PW91 predicts that PtCu3 (No. 221) (remark: without LO-TO splitting) has a highest phonon wavenumber at q = 0 (without LO–TO splitting) of 221 cm⁻¹.
DFT-PBEsol predicts that ordered ZnSe0.5Te0.5 (No. 156) (under +1.5% shear between [1-100] and [0001]) (remark: without LO-TO splitting) has a highest phonon wavenumber at q = 0 (without LO–TO splitting) of 212 cm⁻¹.
GFN1-xTB (tight binding) predicts that ordered Ge0.75Si0.25 (No. 156) (remark: without LO-TO splitting) has a highest phonon wavenumber at q = 0 (without LO–TO splitting) of 324 cm⁻¹.
DFT (r2SCAN) gives ordered Ga0.5Sc0.5N (No. 156) (remark: without LO-TO splitting) a highest phonon wavenumber at q = 0 (without LO–TO splitting) of 634 cm⁻¹.
DFT (LDA) gives ordered In0.5Ga0.5Sb (No. 156) (remark: without LO-TO splitting) a highest phonon wavenumber at q = 0 (without LO–TO splitting) of 214 cm⁻¹.
Experimentally, unstrained CuO (monoclinic tenorite, C2/c) has a highest zone-centre phonon of 633.5 cm⁻¹ (powder, in situ Raman). PET-OMat-S (machine-learned potential) gives CuO (No. 131) (biaxially strained by +1.5% in the (001) plane) (remark: without LO-TO splitting) a highest phonon wavenumber at q = 0 (without LO–TO splitting) of 523 cm⁻¹.
Measurements on Si0.75Ge0.25 (diamond-type random alloy, Fd-3m) find a highest zone-centre phonon of 502 cm⁻¹ (film, 300 K, Raman scattering). DFT (r2SCAN) gives GeSi3 (Pmc21) (remark: without LO-TO splitting) a highest phonon wavenumber at q = 0 (without LO–TO splitting) of 496 cm⁻¹.
MACE-MPA-0 (machine-learned potential) gives FePtCo6 (No. 123) (remark: without LO-TO splitting) a highest phonon wavenumber at q = 0 (without LO–TO splitting) of 212 cm⁻¹.
PET-OMat-S (machine-learned potential) gives Mg6SSe4Te (No. 156) (remark: without LO-TO splitting) a highest phonon wavenumber at q = 0 (without LO–TO splitting) of 359 cm⁻¹.
Stillinger-Weber (force field) gives a sheet of WSeTe (remark: without LO-TO splitting) a highest phonon wavenumber at q = 0 (without LO–TO splitting) of 343 cm⁻¹.
MACE-MPA-0 (machine-learned potential) gives TiNiSi4 (No. 13) (remark: without LO-TO splitting) a highest phonon wavenumber at q = 0 (without LO–TO splitting) of 403 cm⁻¹.
DFT-PBEsol gives ordered Si0.5Sn0.5 (No. 51) (biaxially strained by -2.4% in the (100) plane) (remark: without LO-TO splitting) a highest phonon wavenumber at q = 0 (without LO–TO splitting) of 407 cm⁻¹.